tetragonal intermetallic Sr2BaIn [P4mm] by AM05 (remark: doubtful: it relaxed to a cell whose proportions differ from the given one's by over 8%) → cell volume per atom 42.2 Å³/atom
rhombohedral VTe2 (vanadium telluride) [R3m] by HSE06+D3(BJ) → cell volume per atom 23.4 Å³/atom; vs expt.: VTe2 (C2/m): volume 24.47 Å³/atom (diffraction)
monoclinic K2TiF4Cl2 [C2/m] by r²SCAN → cell volume per atom 19.2 Å³/atom
triclinic Zr3WO8 (zirconium tungsten oxide) [P1] by PET-MAD-S 1.6 (machine-learned potential) → cell volume per atom 11.4 Å³/atom
monoclinic Ba2AlTe4 (barium aluminum telluride) [P21/m] by HSE06 → cell volume per atom 37.1 Å³/atom
rhombohedral LiAuH2 (lithium gold hydride) [R-3m], +1.5% uniaxial deformation along [0001] by WC → cell volume per atom 10.4 Å³/atom
cubic Ca6ZrSe8 (calcium zirconium selenide) [Fm-3m], biaxial ε∥ = -2.4%, (111) plane by r²SCAN → cell volume per atom 26.4 Å³/atom
rhombohedral intermetallic YZrCo3Al [R3m] by r2SCAN+rVV10 → cell volume per atom 14.8 Å³/atom
InGaSTe [P-3m1], -0.5% biaxial strain in the (0001) plane by BEEF-vdW → cell volume per atom 30.6 Å³/atom
hexagonal NbVRuC (niobium vanadium ruthenium carbide) [P-6m2] by PBEsol → cell volume per atom 12.3 Å³/atom
zinc-blende InSb [F-43m] by r²SCAN → cell volume per atom 35.3 Å³/atom; vs expt.: volume 34.12 Å³/atom (diffraction)
trigonal LiRuF6 (lithium ruthenium fluoride) [P312] by r²SCAN → cell volume per atom 11.8 Å³/atom
orthorhombic SrN6 (strontium nitride) [Fddd], 2.5 GPa by r²SCAN → cell volume per atom 14.1 Å³/atom
hexagonal intermetallic LaRh2Zn3 [P6/mmm] by PET-OMat-S (machine-learned potential) → cell volume per atom 17.9 Å³/atom
orthorhombic TiRuCN [Pmm2] by MACE-MPA-0 (machine-learned potential) → cell volume per atom 9.7 Å³/atom
Cd3ZnTe4 [Pm] by r²SCAN → cell volume per atom 33.5 Å³/atom
rhombohedral ordered In0.2Al0.8P0.6As0.4 [R3m], 1.5 GPa by r2SCAN+D4+SOC → cell volume per atom 21.9 Å³/atom
TaNi [P4/nmm], -0.75% biaxial strain in the (001) plane by r²SCAN → cell volume per atom 14.2 Å³/atom
MgBe2SeS2 [Cc], +2.4% uniaxial strain along [001] by r²SCAN → cell volume per atom 18.1 Å³/atom
Ta2FeCoPd4 [Cmmm] by r²SCAN → cell volume per atom 14.5 Å³/atom
Hg2Br3I [Cm], at 1 GPa by SevenNet-l3i5+D3(BJ) (machine-learned potential) → cell volume per atom 30.6 Å³/atom
orthorhombic Fr4AuBr3 (francium gold bromide) [Cmmm] by MS0 → cell volume per atom 51.4 Å³/atom
hexagonal BaSrPH [P63mc] by PBEsol → cell volume per atom 27.6 Å³/atom
NbTaRuC [P-6m2] by r²SCAN → cell volume per atom 13.8 Å³/atom